SrGeSe2 in Pmc21, no. 26 by DFT (PBEsol) → electron band mass 0.24 m0
beta-MoNi4, +1.5% uniaxial strain along [110] by WC → near-Fermi-level density of states (DOS, window half-width ≈ 0.2 eV) 1.026 states/eV per atom
Na2InBiCl6 in R3, no. 146 by rSCAN (remark: doubtful: it includes the strain energy of another functional's geometry) → formation energy per atom -1.5 eV atom⁻¹
BaRu3Ni2 in P6/mmm, no. 191 by DFT (PBEsol) → elastic tensor component C33 260.9 GPa, elastic tensor component C44 62.17 GPa, Poisson's ratio (Voigt–Reuss–Hill average) 0.404
ST12 Si by DFT (r2SCAN) → atomic volume 18 Å³/atom [observed: Si (Fd-3m): volume = 20.02 Å³/atom (diffraction)]
ZnRhF6 in P3, no. 143 by SevenNet-0 (machine-learned potential) → atomic volume 13 Å³/atom
AtIBr2 in Cmc21, no. 36 by PET-MAD-S 1.6+D3(BJ) (machine-learned potential) (remark: doubtful: it relaxed to a cell whose proportions differ from the given one's by over 8%) → compression modulus 7 GPa
La2SnBr2 in P-3m1, no. 164 by vdW-DF-C09 → atomic volume 33 Å³/atom